According to rSCAN, ruthenium has a cell volume per atom of 13.5 Å³/atom. Experimentally, Ru (P63/mmc) has a volume of 13.55 Å³/atom (diffraction).
According to PBE+D3(BJ), ordered In0.75Al0.25As [R3m] (biaxially strained by -2.4% in the (0001) plane, cell otherwise fixed) has a strain energy of 14.18 meV per atom and an average in-plane stress (σxx + σyy)/2 (tensile > 0) of -3.681 GPa.
At the HSE06@PBE level, a sheet of Bi3InTe6 shows a theoretical minimum direct energy gap of 1.443 eV.
At the DFT-LDA level, bromine trifluoride [Cmc2_1] (remark: doubtful: it relaxed to a cell whose proportions differ from the given one's by over 8%) shows a CBM effective mass of 1.39 m_0.
At the DFT-LDA level, ZnPb2Br6 [I4/mmm] (using the Pb2ZnCl6 cell parameters) shows a theoretical energy gap of 1.13 eV.
At the DFT (PBEsol) level, Ga3Al2BN6 [Cm] (at 4 GPa) shows a CBM effective mass of 0.29 m_0.
According to DFT (PBE), TlInBi2 [P4/mmm] (remark: doubtful: the k-mesh, or the interpolation on it, may be too coarse) has an average DOS within approximately ±0.2 eV of the Fermi level of 0.503 states/eV per atom and a ⟨vF⟩ of 6.477 10⁵ m/s.
At the PBE+D3(BJ) level, LaIBr [P-3m1] (P-3m1 atomic arrangement with 10% mixed pairs) (remark: doubtful) shows an average DOS within approximately ±0.4 eV of the Fermi level of 0.876 states/eV per atom.
According to PBE+D3, Na6CSe [Pmmm] (using the Na6CS cell parameters) has an average DOS within approximately ±0.2 eV of the Fermi level of 0.284 states/eV per atom.
According to DFT (PBEsol), Ga2AlSbAs2 [P3m1] has a cell volume per atom of 24.7 Å³/atom.
At the hybrid DFT (HSE06) level, ZnMg5O6 [P2/m] shows a theoretical energy gap of 5.18 eV.
At the MACE-MPA-0 (machine-learned potential) level, BiCu2PS2 [I4/mmm] shows a formation energy from the elements of 0.03 eV per atom.
According to PBE+U, InEuF5 [P2_12_12_1] has a formation energy from the elements of -3.39 eV per atom.
At the PET-OMat-S (machine-learned potential) level, TiMoCo2Si2 [P21/m] (remark: without LO-TO splitting) shows a highest-frequency Γ mode without LO–TO splitting of 435 cm-1.
According to revPBE, Al4CuNi [P4/mmm] has a theoretical energy gap of 0.00 eV.
According to DFT (PBEsol), ordered Hf0.75Zr0.25O2 [P-4m2] (12 GPa) has a CBM effective mass of 0.88 m_0.
At the DFT (PBEsol) level, Au2Rh2CTe [P4mm] (remark: doubtful: it includes the strain energy of another functional's geometry) shows a formation energy from the elements of 0.68 eV per atom.
According to vdW-DF-cx, Ba2SrSn3O9 [P4/mmm] (remark: doubtful: it includes the strain energy of another functional's geometry) has a formation energy from the elements of -2.48 eV per atom.
According to DFT (PBEsol), CoPd4PtSi3 [Pm] has an average DOS within approximately ±0.2 eV of the Fermi level of 0.461 states/eV per atom, a spin polarization P close to the Fermi level of -40.08 % and a highest spin moment of any atom of 0.829 Bohr magnetons.
At the DFT (PBE) level, Al2ScYO6 [P-3m1] shows a CBM effective mass of 0.42 m_0.
According to DFT (PBEsol), ordered Ta0.5Nb0.5N [P-6m2] (6 GPa) has a cell volume per atom of 10.3 Å³/atom.
At the PET-OMat-S (machine-learned potential) level, MoVTaO8 [Cm] (+2% [001] uniaxial strain) shows a cell volume per atom of 13.9 Å³/atom.
According to DFT (PBEsol), WReS4 [P-6m2] has an average DOS within approximately ±0.2 eV of the Fermi level of 0.616 states/eV per atom.
At the DFT-LDA level, NbWSe2Te2 [P3m1] (biaxially strained by +1.6% in the (0001) plane) (remark: doubtful) shows an average DOS within approximately ±0.4 eV of the Fermi level of 0.477 states/eV per atom.